Simulation summary

[PBEsol] Zn2InGaO5 [P63/mmc], (0001) plane strained biaxially by +3%: lattice constant a = 3.405 Å, lattice constant c = 21.79 Å, density = 6.000 g/cm³, mean distance to the nearest neighbour = 1.979 Å, shortest distance from Zn to its first shell of neighbours = 1.956 Å, longest distance from Zn to its first shell of neighbours = 2.035 Å; vs measured: unstrained Zn2InGaO5 ((1,2)-type, P63/mmc): a = 3.292, c = 22.52 Å
[PBE+U] CsMg2V3O10 [P4/mmm]: lattice constant a = 3.743 Å, lattice constant c = 14.65 Å
[PBEsol] AgBiNb2O7 [I-4m2], 2.5 GPa: lattice constant a = 3.853 Å, lattice constant c = 20.84 Å, density = 6.600 g/cm³, mean distance to the nearest neighbour = 2.016 Å, mean distance from the Bi site to its 12 nearest neighbours = 2.670 Å
[PBE+U] Mn3Bi2O8 [Cmce]: lattice constant a = 6.390 Å, lattice constant b = 11.54 Å, lattice constant c = 9.202 Å
[PBE] AlIn2Ga3N6 [Cm], uniaxial strain ε = +1% along [100]: lattice constant a = 5.810 Å, lattice constant b = 9.938 Å, lattice constant c = 5.396 Å, density = 5.860 g/cm³, mean distance to the nearest neighbour = 1.970 Å, shortest distance from Ga to its first shell of neighbours = 1.933 Å
[PBE+D3(BJ)] TaWS3Se [P3m1]: lattice constant a = 3.256 Å, lattice constant c = 12.24 Å, density = 7.980 g/cm³, mean distance to the nearest neighbour = 2.457 Å
[r2SCAN] KNa3Ga6 [I4mm], at 3 GPa: lattice constant a = 5.839 Å, lattice constant c = 13.10 Å, density = 3.916 g/cm³, mean distance to the nearest neighbour = 2.694 Å, shortest distance from Na to its first shell of neighbours = 2.920 Å, longest distance from Na to its first shell of neighbours = 3.543 Å
[LDA] Pb4SnS3Te2 [I4mm], (001) plane strained biaxially by +3%: lattice constant a = 4.430 Å, lattice constant c = 29.99 Å, density = 7.331 g/cm³, mean distance to the nearest neighbour = 2.897 Å, shortest distance from Pb to its first shell of neighbours = 2.840 Å, longest distance from Pb to its first shell of neighbours = 3.312 Å
[PBEsol] FePdAs2Se2 [P21], 2.5 GPa: lattice constant a = 5.815 Å, lattice constant b = 5.812 Å, lattice constant c = 5.832 Å, density = 7.920 g/cm³, mean distance to the nearest neighbour = 2.343 Å, shortest distance from Fe to its first shell of neighbours = 2.289 Å
[PBEsol] Li3V3S5Se [Cm], (001) plane strained biaxially by -1.5%: lattice constant a = 16.88 Å, lattice constant b = 3.248 Å, lattice constant c = 6.361 Å, density = 3.933 g/cm³, mean distance to the nearest neighbour = 2.358 Å, shortest distance from S to its first shell of neighbours = 2.223 Å
[PBE] CsCl-type CsAu [Pm-3m]: lattice constant a = 4.372 Å, density = 6.556 g/cm³, mean distance to the nearest neighbour = 3.786 Å, shortest distance from Cs to its first shell of neighbours = 3.786 Å, longest distance from Cs to its first shell of neighbours = 3.786 Å; vs measured: a = 4.258 Å (single crystal, single-crystal structure refinement), density 7.065 g/cm³ (CsCl type)
[r2SCAN+D3(BJ)] In3TeSeS [Cm]: lattice constant a = 20.72 Å, lattice constant b = 4.072 Å, lattice constant c = 10.04 Å, density = 5.168 g/cm³, mean distance to the nearest neighbour = 2.629 Å, β of the conventional cell = 117.8 °
[PBEsol] Pb2FeNbO6 [P4/mmm], uniaxial strain ε = -0.8% along [001]: lattice constant a = 3.959 Å, lattice constant c = 7.856 Å, density = 8.886 g/cm³, mean distance to the nearest neighbour = 2.101 Å, shortest distance from O to its first shell of neighbours = 1.961 Å, longest distance from O to its first shell of neighbours = 1.980 Å; vs measured: unstrained PbNb0.5Fe0.5O3 (alloy, rhombohedral perovskite, R3m): density 8.47 g/cm³ (ceramic, 298 K, X-ray density, X-ray diffraction)
[PBEsol] CaMg2Bi2 [P-3m1], uniaxial strain ε = -3% along [11-20]: lattice constant a = 4.732 Å, lattice constant c = 7.647 Å, density = 5.791 g/cm³, mean distance to the nearest neighbour = 2.960 Å, shortest distance from Bi to its first shell of neighbours = 2.889 Å, longest distance from Bi to its first shell of neighbours = 3.287 Å; vs measured: unstrained CaMg2Bi2 (Al2CaSi2 type, P-3m1): density 5.8 g/cm³ (direct density measurement); unstrained CaMg2Bi2 (CaAl2Si2 type, trigonal, P-3m1): a = 4.733, c = 7.678 Å (300 K, neutron powder diffraction)
[PBE] Ni2In-type FeNiGe: lattice constant a = 4.081 Å, lattice constant c = 5.103 Å, density = 8.444 g/cm³, mean distance to the nearest neighbour = 2.421 Å, shortest distance from Ni to its first shell of neighbours = 2.356 Å, longest distance from Ni to its first shell of neighbours = 2.679 Å; vs measured: a = 4.025, c = 5.085 Å (300 K, powder X-ray diffraction)
[PBE+D3(BJ)] SnSSe [C2/m], uniaxial strain ε = -1% along [010]: lattice constant a = 13.49 Å, lattice constant b = 3.714 Å, lattice constant c = 6.494 Å, density = 5.301 g/cm³, mean distance to the nearest neighbour = 2.630 Å, shortest distance from Se to its first shell of neighbours = 2.694 Å
[PBEsol] RuNi2Si6 [I4/mmm], 4.5 GPa: lattice constant a = 3.797 Å, lattice constant c = 16.52 Å, density = 5.397 g/cm³, mean distance to the nearest neighbour = 2.327 Å, mean distance from the Ru site to its 8 nearest neighbours = 2.403 Å
[PBE+D3(BJ)] WS2 [P63/mmc]: lattice constant a = 3.153 Å, lattice constant c = 12.13 Å, density = 7.888 g/cm³, mean distance to the nearest neighbour = 2.408 Å, shortest distance from W to another atom = 2.408 Å; vs measured: a = 3.15, c = 12.27 Å (2H), density 7.6 g/cm³ (hexagonal, 298 K)
[PBEsol] In2Ga3AlAs6 [P3m1], (0001) plane strained biaxially by -0.5%: lattice constant a = 4.085 Å, lattice constant c = 20.23 Å, density = 5.198 g/cm³, mean distance to the nearest neighbour = 2.476 Å, shortest distance from As to its first shell of neighbours = 2.442 Å, longest distance from As to its first shell of neighbours = 2.626 Å
[r2SCAN] Ti6CN5 [P2/m], uniaxial strain ε = +1.5% along [010]: lattice constant a = 5.197 Å, lattice constant b = 3.054 Å, lattice constant c = 7.339 Å, density = 5.263 g/cm³, mean distance to the nearest neighbour = 2.114 Å, shortest distance from N to its first shell of neighbours = 2.111 Å
[PBE+U] SrCo2Cr2O8 [R-3]: lattice constant a = 5.052 Å, lattice constant c = 21.61 Å
[PBE] MoWO6 [P4/mmm], (001) plane strained biaxially by +0.5%: lattice constant a = 5.439 Å, lattice constant c = 3.824 Å, density = 5.517 g/cm³, mean distance to the nearest neighbour = 1.915 Å, shortest distance from O to its first shell of neighbours = 1.912 Å, longest distance from O to its first shell of neighbours = 1.927 Å
[PBE] tetragonal BaTiO3 [P4mm], +0.5% uniaxial strain along [001]: lattice constant a = 3.987 Å, lattice constant c = 4.202 Å, density = 5.797 g/cm³, mean distance to the nearest neighbour = 2.090 Å, shortest distance from O to its first shell of neighbours = 1.820 Å, longest distance from O to its first shell of neighbours = 2.004 Å; vs measured: unstrained BaTiO3 (P4mm): density 6012 kg/m³, or 6.012 g/cm³; unstrained BaTiO3 (tetragonal perovskite, P4mm): a = 3.98, c = 4.01 Å (298 K)
[PBE] Co3NiSi4 [R3]: lattice constant a = 6.277 Å, lattice constant c = 7.727 Å, density = 6.572 g/cm³, mean distance to the nearest neighbour = 2.325 Å, shortest distance from Si to its first shell of neighbours = 2.316 Å, longest distance from Si to its first shell of neighbours = 2.773 Å
[PBE+U] Fe2NiF6 [P42/mnm]: lattice constant a = 4.774 Å, lattice constant c = 9.731 Å
[PBE] FeCoB2 [P21/m], uniaxial strain ε = +2% along [100]: lattice constant a = 4.039 Å, lattice constant b = 2.991 Å, lattice constant c = 5.235 Å, density = 7.163 g/cm³, mean distance to the nearest neighbour = 1.962 Å, shortest distance from B to its first shell of neighbours = 1.806 Å
[PBE] Na3Nd3CoP4 [P63mc]: lattice constant a = 9.077 Å, lattice constant c = 6.976 Å
[PBE] ZrCr3N4 [Cmmm]: lattice constant a = 5.995 Å, lattice constant b = 8.555 Å, lattice constant c = 3.076 Å, density = 6.383 g/cm³, mean distance to the nearest neighbour = 2.105 Å, shortest distance from N to its first shell of neighbours = 2.059 Å
[r2SCAN] Pb2ZrSnO6 [Amm2], 3 GPa: lattice constant a = 8.158 Å, lattice constant b = 5.825 Å, lattice constant c = 5.883 Å, density = 8.557 g/cm³, mean distance to the nearest neighbour = 2.099 Å, shortest distance from O to its first shell of neighbours = 2.009 Å
[PBE+U] CdMn2P2O10 [Fddd]: lattice constant a = 7.262 Å, lattice constant b = 11.44 Å, lattice constant c = 16.42 Å
[PBE] VMoC2 [P4/mmm], (110) plane strained biaxially by +0.75%: lattice constant a = 3.033 Å, lattice constant c = 4.299 Å, density = 7.178 g/cm³, mean distance to the nearest neighbour = 2.133 Å, shortest distance from C to its first shell of neighbours = 2.133 Å, longest distance from C to its first shell of neighbours = 2.156 Å
[PBE] GdScO3 [Pnma], +1.5% uniaxial strain along [100]: lattice constant a = 5.870 Å, lattice constant b = 7.980 Å, lattice constant c = 5.495 Å, density = 6.456 g/cm³, mean distance to the nearest neighbour = 2.144 Å, shortest distance from Sc to its first shell of neighbours = 2.107 Å; vs measured: GdScO3 (orthorhombic perovskite, Pnma): a = 5.745, b = 7.931, c = 5.481 Å (Pnma setting, powder X-ray diffraction, on the paper's own axes); unstrained GdScO3 (perovskite, Pnma): density 6.638 g/cm³ (from unit-cell volume)